Computed values

| crystal | symmetry | system | expt. | method | remark | result |
|---|---|---|---|---|---|---|
| TaFe3 | P4/mmm | - | - | r²SCAN | - | average volume per atom 12.8 A^3/atom |
| RbFeCr2O8 | C2/m | - | - | r²SCAN | - | average volume per atom 15.9 A^3/atom |
| lead bismuth oxybromide | P4/mmm | - | PbBiO2Br (anti-ThCr2Si2 type): band gap 2.47 eV | DD-RSH-CAM with spin-orbit coupling | - | computed energy band gap 2.01 eV |
| CeRe2CuSi2 | Cmcm | - | - | PBE | - | theoretical density 10.49 g/cm^3; signed distance to the hull of all other phases (positive above) -15 meV per atom; cohesive energy per atom 5.97 eV/atom; Fermi-level density of states 0.63 per eV per atom |
| CaFeO(AsO4) | C2/c | - | - | r²SCAN+rVV10 | - | largest atom-resolved magnetic moment 3.68 μB; magnetisation μ0M 0.00 T; energy of the lowest non-ferromagnetic order relative to the ferromagnetic state -213 meV per magnetic atom |
| La2BrCl2 | C2/m | - | - | r²SCAN+rVV10 | - | theoretical density 4.51 g/cm^3; signed distance to the hull of all other phases (positive above) 38 meV per atom; cohesive energy per atom 4.66 eV/atom |
| BaMg2P2 | P-3m1 | - | - | rev-vdW-DF2 | - | theoretical density 3.31 g/cm^3; signed distance to the hull of all other phases (positive above) -115 meV per atom |
| K2W3Mo3Te6 | Pm | no spin | - | r²SCAN+rVV10 | - | theoretical density 5.07 g/cm^3; cohesive energy per atom 4.67 eV/atom |
| Sr2BrCl3 | Pn-3m | - | - | TASK | - | computed TASK band gap indirectness (E_dir − Eg) 0.00 eV |
| Sr3Pb4Te7 | R3 | - | - | HSE06 | - | computed energy band gap 2.18 eV |
| NaTlBaO3 | C2/c | - | - | r²SCAN+rVV10 | - | computed min. direct gap 1.57 eV |
| ScIn2Sn | I4/mmm | spin polarisation off | - | r²SCAN | - | theoretical density 7.09 g/cm^3; cohesive energy per atom 3.38 eV/atom; Fermi-level density of states 0.32 per eV per atom |
| LaRhSn | P-62m | - | - | r²SCAN | - | ΔEf -0.94 eV/atom |
| NiCrS2 | R3m | - | - | r²SCAN+rVV10 | - | theoretical density 4.72 g/cm^3; signed distance to the hull of all other phases (positive above) 66 meV per atom; cohesive energy per atom 4.44 eV/atom; Fermi-level density of states 0.54 per eV per atom |
| RbKSn2 | C2/c | - | - | r²SCAN | - | theoretical density 3.56 g/cm^3; signed distance to the hull of all other phases (positive above) 10 meV per atom; cohesive energy per atom 2.39 eV/atom |
| dysprosium metaborate | P21/c | - | - | r²SCAN+rVV10 | 4f moments left out | magnetization M 0.00 μ_B/atom |
| LiRuGe | Cmcm | - | - | r²SCAN | - | average volume per atom 13.3 A^3/atom |
| ZnBe2N2 | R3m | - | - | r²SCAN | - | computed energy band gap 2.70 eV |
| thallium chloroplatinate | Fm-3m | - | volume 25.79 Å³/atom (diffraction) | HSEsol | - | average volume per atom 25.6 A^3/atom |
| Ga2Se2S | Cc | - | - | HSE06 | - | computed min. direct gap 2.68 eV |
| KBaCrF6 | P63mc | - | - | r²SCAN+U | - | ΔEf -3.50 eV/atom |
| MnZrF6 | R-3 | - | - | r²SCAN | - | average volume per atom 16.3 A^3/atom |
| rock-salt CaS | Fm-3m | - | volume 23.03 Å³/atom (diffraction) | HSEsol | - | average volume per atom 22.5 A^3/atom |
| LuMgBC2 | R3m | - | - | r²SCAN | - | average volume per atom 13.4 A^3/atom |